Computed values

Q: What does r²SCAN+SOC give for TiW2N3 (I4/mmm, No. 139)?
A: The volume per atom is 10.2 Å3/atom.

Q: What does MACE-MPA-0 (machine-learned potential) give for BeAl (P-6m2, No. 187)?
A: The volume per atom is 12.3 Å3/atom.

Task: estimate the LDA result for In3GaP4 (Amm2) (-1.5% biaxial strain in the (001) plane).
Answer: volume per atom 23.2 Å3/atom

Q: What does PBE give for BiSbO2Te2 (Cmmm, No. 65)?
A: The volume per atom is 24.6 Å3/atom.

Q: What does PET-OMAD-S (machine-learned potential) give for beta-Sn-type indium(III) antimonide (+0.5% biaxial strain in the (001) plane)?
A: The volume per atom is 26.9 Å3/atom.
As measured, unstrained InSb (F-43m) has a volume of 34.12 Å³/atom (diffraction).

Task: estimate the PBE result for rock-salt calcium telluride (Fm-3m, No. 225).
Answer: volume per atom 32.8 Å3/atom
In the lab, it shows a volume of 31.93 Å³/atom (diffraction).

Q: What does r²SCAN give for famatinite-type Cu3AsSe4 (+1.5% uniaxial strain along [100])?
A: The volume per atom is 21.5 Å3/atom.

Q: What does r²SCAN give for MgZnSc4O8 (F-43m, No. 216) (-1.2% uniaxial strain along [001])?
A: The volume per atom is 11.9 Å3/atom.

Q: What does GFN1-xTB (tight binding) give for AlB3N4 (P3m1, No. 156) (-1% biaxial strain in the (11-20) plane)?
A: The volume per atom is 7.1 Å3/atom.

Q: What does PBEsol give for YNb (Pm-3m)?
A: The volume per atom is 22.4 Å3/atom.

Task: estimate the CHGNet 0.3.0 (machine-learned potential) result for NiCu2Zn (P4/mmm, No. 123) (+1.6% uniaxial strain along [110]).
Answer: volume per atom 12.0 Å3/atom
In the lab, unstrained NiCu2Zn (P4/mmm) shows a volume of 12.01 Å³/atom (diffraction).

Task: estimate the GFN1-xTB (tight binding) result for GeSi3C4 (R3m, No. 160) (at 5 GPa).
Answer: volume per atom 11.2 Å3/atom

Q: What does LDA give for SiGe (P-3m1) (+2.4% biaxial strain in the (11-20) plane)?
A: The volume per atom is 21.6 Å3/atom.

Task: estimate the PBE result for CaMgCuS3 (P-6) (+1% uniaxial strain along [0001]).
Answer: volume per atom 21.2 Å3/atom

Task: estimate the PET-OMat-S (machine-learned potential) result for TaWAs2 (Pmm2, No. 25) (-1.2% biaxial strain in the (100) plane).
Answer: volume per atom 16.8 Å3/atom

Q: What does PBE give for Na4BaN2 (I41/amd, No. 141)?
A: The volume per atom is 22.4 Å3/atom.